Computed values

## As (arsenic), sheet
revTPSS results
effective mass of electrons: 0.40 m_e

## ZrMoO5 in I4mm
CHGNet 0.3.0 (machine-learned potential) results
mean atomic volume: 20.0 A^3/atom

## AlCu in P4/mmm, +2.25% biaxial strain in the (001) plane
MACE-MPA-0 (machine-learned potential) results
energy relative to the unstrained structure: 1.859 meV per atom
mean in-plane stress σ∥ (positive = tensile): 0.939 GPa

## HfZrN2 in P-6m2, +0.8% biaxial strain in the (0001) plane
PET-OMat-S (machine-learned potential) results
energy relative to the unstrained structure: 2.533 meV per atom
mean in-plane stress σ∥ (positive = tensile): 4.210 GPa

## In2GaAl2P5 in Cm
HSE06@PBE results
calculated lowest direct band-gap energy E_dir: 2.479 eV

## GeSiO4 in F-43m, at 5 GPa
rigid-ion Morse (force field) results
lowest q = 0 optical phonon frequency ν_opt (minus sign if imaginary): -104.3 cm⁻¹

## In2PAs in P-4m2
revPBE+D3(BJ) results
lowest q = 0 optical phonon frequency ν_opt (minus sign if imaginary): 49.81 cm⁻¹

## δ-TaN in Fm-3m
PW91 results
mean magnitude of the group velocity on the Fermi surface: 10.27 10⁵ m/s

## α-nickel(II) sulfide in P6_3/mmc, -1.2% biaxial strain in the (11-20) plane
GGA-PBEsol results
a-axis lattice constant: 3.389 Å
lattice parameter c: 5.017 Å
crystal density: 5.958 g/cm³
mean nearest-neighbour distance: 2.315 Å
minimum first-shell distance around S: 2.315 Å
longest S–X distance (X = first-shell neighbor): 2.346 Å
experimental value: unstrained NiS (NiAs type, P63/mmc): density = 5.5 g/cm³; unstrained NiS (β, B8, P63/mmc): a = 3.42, c = 5.3 Å

## C1b MnPtSb
PET-OMat-S (machine-learned potential) results
mean atomic volume: 20.1 A^3/atom
experimental value: volume = 19.96 Å³/atom (diffraction)

## Mn3Co2Al3 in P-6m2
GGA-PBE results
calculated band-gap energy: 0.00 eV

## Sr4Mg3CoF16 in Cm
PBE+U results
largest local spin magnetic moment μ_spin: 2.800 μ_B

## Ba2YNbO6 in Fm-3m, -1.5% biaxial strain in the (110) plane
GGA-PBE results
remark: doubtful
εs: 74.5
experimental value: unstrained Ba2YNbO6 (Fm-3m): static permittivity = 29 (ceramic, 300 K, at 4.9 GHz)

## CoCu7In4 in P-3m1
PET-OMat-S (machine-learned potential) results
elastic stiffness c44: 13.35 GPa
Poisson's ratio νH in the Hill approximation: 0.425
vL (polycrystal): 3.793 km/s
transverse acoustic velocity vT in polycrystalline form: 1.372 km/s
ΘD (elastic): 188.3 K

## delafossite ScCuO2 in R-3m, at 1.5 GPa
mBJ results
calculated band-gap energy: 2.33 eV
experimental value: ScCuO2 (3-layer polytype, R-3m) at ambient pressure: optical gap = 3.88 eV (powder, UV-vis absorption spectra)

## SnFCl in P4/nmm
HSE results
calculated band-gap energy: 3.27 eV